Simulation summary

trinickel nitride (#182) by HSE06 → volume 9.6 Å3/atom
Au3In (#59), 9 GPa by HSE06 → volume 17.3 Å3/atom; vs measured: Au3In (Pmmn) at ambient pressure: volume = 17.98 Å³/atom (diffraction)